Computed values

When TaTi3Si2Ge2 (Pm) is calculated with SevenNet-0 (machine-learned potential), the K<sub>0</sub> is 122 GPa.

We ran DFT-HSE06 on LaY<sub>3</sub>Pd<sub>4</sub>O<sub>10</sub> (Pm) (+2.4% biaxial strain in the (001) plane, other dimensions held) and found that its computed minimum direct band gap is 2.801 eV.

We ran DFT (LDA) on HgAt2 (P42/nmc) and found that its ΔE<sub>f</sub> is -0.36 eV atom⁻¹.

We ran DFT-HSE06 on aluminum antimonate (AlSbO<sub>4</sub>) (P2<sub>1</sub>) and found that its computed band-gap energy is 4.94 eV.

We ran DFT-PBEsol on YBiCu2O4 (P-3m1) (1 + 1 superlattice) and found that its ΔE<sub>f</sub> is -1.65 eV atom⁻¹.

We ran PET-MAD-S 1.6 (machine-learned potential) on CsCl-type ruthenium aluminide and found that its volume per atom is 13.2 Å³ per atom. As measured, it has a volume of 13.39 Å³/atom (diffraction).

When NaLi<sub>2</sub>TaSSe<sub>3</sub> (Cm) is calculated with DFT-r2SCAN, the ΔE<sub>f</sub> is -1.21 eV atom⁻¹.

We ran DFT-HSE06 on CaPtCu<sub>2</sub> (R3m) and found that its volume per atom is 19.4 Å³ per atom.